GGA-PBE predicts that Ga<sub>3</sub>Ti<sub>5</sub> in P6<sub>3</sub>/mcm has an electronic density of states near the Fermi level (within about 0.4 eV) of 0.956 states/eV per atom. In the lab, VO2 (P42/mnm) shows a volume of 9.77 Å³/atom (diffraction). SevenNet-l3i5 (machine-learned potential) predicts that rutile vanadium(IV) oxide in P4<sub>2</sub>/mnm (remark: doubtful: it relaxed to a cell whose proportions differ from the given one's by over 8%) has an average volume per atom of 10.3 Å³/atom. DFT-LDA predicts that Sn<sub>2</sub>GeC<sub>2</sub>Si<sub>7</sub> in Cm has an electronic density of states near the Fermi level (within about 0.4 eV) of 0.201 states/eV per atom. PET-OMAD-S+D3(BJ) (machine-learned potential) predicts that a 2D slab of Ti<sub>3</sub>HfN<sub>4</sub>Cl<sub>4</sub> in Cmm2 (1L) has a heat of formation of -1.71 eV/atom. GGA-PBE gives CuOsZr<sub>2</sub> in P4/mmm an average volume per atom of 17.6 Å³/atom. GGA-PBE gives the (11-20) surface of ordered AlP<sub>0.2</sub>As<sub>0.8</sub> in R3m (4.0 Å thin film) an ionization potential of 5.71 eV. GGA-PBEsol gives the neutral Nb vacancy (site 1 of 2) in NbSiC<sub>2</sub> in P3m1 (periodic cell with 32 atoms) an average outward movement of the atoms coordinating the defect site of 0.093 angstrom and a max. displacement of host atoms of 0.111 angstrom. GGA-PBEsol gives the (100) surface of CoFeB<sub>2</sub> in I-4m2 (5.8 Å thin film) a WF of 5.04 eV. PET-OMAD-S (machine-learned potential) gives a neutral Ag vacancy in AgAl in P-6m2 (36-atom cell, Al-rich) a formation energy E<sub>f</sub> of 0.51 eV. PET-MAD-S 1.6 (machine-learned potential) predicts that the (010) surface of SnSiO4 in Cmmm (6.5 Å film) has a surface energy σ of 1.17 J/m². r²SCAN predicts that the (110) surface of CoVSi in F-43m (11.5 Å thin film) has an ionization potential of 4.47 eV. MACE-MPA-0+D3(BJ) (machine-learned potential) predicts that W2MoSi6 in C222 has a G<sub>Hill</sub> of 201.9 GPa, an isotropic Young's modulus in the Voigt–Reuss–Hill (VRH) scheme of 501.2 GPa, an isotropic Poisson ratio (VRH) of 0.241, a longitudinal sound velocity v<sub>l</sub> (polycrystalline) of 8.156 km/s, an isotropic aggregate V<sub>S</sub> of 4.763 km/s and a Debye temperature from elastic wave velocities of 667.1 K. r²SCAN+rVV10 gives the (010) surface of LiNa<sub>2</sub>N<sub>3</sub>O<sub>6</sub> in Imm2 (15.4 Å thin film) a computed bandgap of 2.56 eV. GGA-PBE predicts that the (010) surface of GaCuCoAs in Pmn2<sub>1</sub> (11.5 Å thin film) has a surface energy σ of 1.48 J/m². GGA-PBE predicts that a neutral Al-on-Co antisite in beta-cobalt monoaluminide (periodic cell with 32 atoms) has a spin polarization P close to the Fermi level of 6.07 % and a maximum local spin moment of 0.099 μ_B. DFT-LDA predicts that Zn<sub>2</sub>Na<sub>12</sub>SeS<sub>7</sub> in P3m1 (remark: doubtful: it includes the strain energy of another functional's geometry) has an energy of mixing ΔE<sub>mix</sub> (reference states: Na<sub>6</sub>ZnSe<sub>4</sub> and Na<sub>6</sub>ZnS<sub>4</sub>, both in space group P63mc) of 1.810 meV atom⁻¹. Experiment gives Te (P3221) a = 4.457, c = 5.929 Å (selenium type, hexagonal). PBE+D3(BJ) predicts that trigonal tellurium has a unit-cell edge length a of 4.302 angstrom and a c of 5.951 angstrom. GGA-PBEsol predicts that Hf-site Ta (site 1 of 2) in NbHf<sub>4</sub>N<sub>5</sub> in R-3m (8.33% Ta-doped) has an electronic density of states near the Fermi level (within about 0.4 eV) of 0.305 states/eV per atom. GGA-PBE predicts that the (100) surface of Bi<sub>2</sub>LaLi in P4/nmm (9.1 Å thin film) (remark: doubtful: it includes the strain energy of another functional's geometry) has a surface energy σ of 0.83 J/m². PBE+D3(BJ) gives GaIn<sub>2</sub>Se<sub>2</sub>S in Cm a heat of formation of -0.52 eV/atom. PET-OMat-S (machine-learned potential) predicts that In<sub>3</sub>P<sub>2</sub>Sb in I-4m2 has a heat of formation of -0.15 eV/atom. GGA-PBE predicts that a (0001) film of Ru (about 11 Å thick) has an electronic density of states near the Fermi level (within about 0.2 eV) of 1.194 states/eV per atom. GGA-PBE predicts that Ti2TaVO8 in P1 has an electronic density of states near the Fermi level (within about 0.4 eV) of 0.343 states/eV per atom, a spin polarization P close to the Fermi level of 83.53 %, a maximum local spin moment of 1.323 μ_B and an energy of mixing ΔE<sub>mix</sub> (reference states: TiVO<sub>4</sub> and TiTaO<sub>4</sub>, both in space group Pc) of -42.28 meV atom⁻¹. GGA-PBE gives the (100) surface of AuCoAs<sub>2</sub>S<sub>2</sub> in P2<sub>1</sub> (17.6 Å thin film) a surface energy σ of 0.36 J/m².